Calculations on ordered Ta₀.₅Nb₀.₅Pt (C2/m) (+0.8% biaxial strain in the (001) plane) with DFT-PBEsol yield a lowest optical phonon at the zone centre (negative if imaginary) of 75.40 cm⁻¹. With MACE-MPA-0 (machine-learned potential), we obtain for MgBePH (P3m1) a lowest optical phonon at the zone centre (negative if imaginary) of 140.9 cm⁻¹. Calculations on Ca₂BiSb₂ (Immm) (-2.4% biaxial strain in the (100) plane) with rev-vdW-DF2 yield a lowest optical phonon at the zone centre (negative if imaginary) of 35.95 cm⁻¹. With DFT-PBEsol, we obtain for ZnTe (R3m) a lowest optical phonon at the zone centre (negative if imaginary) of 28.61 cm⁻¹, a mean lattice thermal conductivity at 300 K of 16.16 W/(m K), a lattice thermal conductivity across the c axis at 300 K of 16.01 W/(m K) and a mean lattice thermal conductivity at 300 K with a single isotope of each element of 16.76 W/(m K). In the lab, ZnTe (F-43m) shows a thermal conductivity of 18 W/(m K) (300 K). In the lab, ZnTe (cubic, F-43m) shows a thermal conductivity of 0.18 W/(cm K), or 18 W/(m K) (300 K). With DFT-r2SCAN, we obtain for Ba2In2O5 (C2/m) a lowest optical phonon at the zone centre (negative if imaginary) of 83.86 cm⁻¹, a mean electronic relative permittivity of 4.085 and a long-wavelength refractive index (mean over directions) of 2.021. With Stillinger-Weber (force field), we obtain for Hg2Zn3S2Te3 (R3m) (+0.5% biaxial strain in the (10-10) plane) a lowest optical phonon at the zone centre (negative if imaginary) of 29.50 cm⁻¹. Calculations on MgCd4S5 (I-4m2) with DFT-r2SCAN yield a lowest optical phonon at the zone centre (negative if imaginary) of 43.18 cm⁻¹, a mean electronic relative permittivity of 5.073 and a long-wavelength refractive index (mean over directions) of 2.252. With HSE06+D3, we obtain for H₄SnNCl₃ (R3) (at 1.5 GPa) a lowest optical phonon at the zone centre (negative if imaginary) of 55.56 cm⁻¹. Calculations on MgSc2Ir (P4/mmm) with DFT-PBEsol yield a lowest optical phonon at the zone centre (negative if imaginary) of 120.0 cm⁻¹. With DFT-r2SCAN, we obtain for ScZrN (P6̄m2) (+0.75% biaxial strain in the (11-20) plane) a lowest optical phonon at the zone centre (negative if imaginary) of 43.76 cm⁻¹. Calculations on CaRhN (P4₂/mmc) with PET-OMAD-S (machine-learned potential) yield a lowest optical phonon at the zone centre (negative if imaginary) of 44.44 cm⁻¹. Calculations on wurtzite CdTe (P6₃mc) with DFT-PBEsol yield a lowest optical phonon at the zone centre (negative if imaginary) of 27.16 cm⁻¹. Calculations on Gd₃Na₂InS₆ (C2/m) with DFT-HSE06 yield a lowest optical phonon at the zone centre (negative if imaginary) of 65.59 cm⁻¹. Calculations on K₂InBiCl₆ (R3) (+2.25% shear strain between [11-20] and [0001]) with DFT-PBEsol yield a lowest optical phonon at the zone centre (negative if imaginary) of 50.78 cm⁻¹, a mean electronic relative permittivity of 3.825 and a long-wavelength refractive index (mean over directions) of 1.956. With DFT-HSE06, we obtain for Sc₂FeCuCo₄C₂ (I4/mmm) a lowest optical phonon at the zone centre (negative if imaginary) of 84.05 cm⁻¹. Calculations on PbSe (R3̄m) with DFT (LDA) (remark: doubtful: it relaxed to a cell whose proportions differ from the given one's by over 8%) yield a lowest optical phonon at the zone centre (negative if imaginary) of 39.90 cm⁻¹.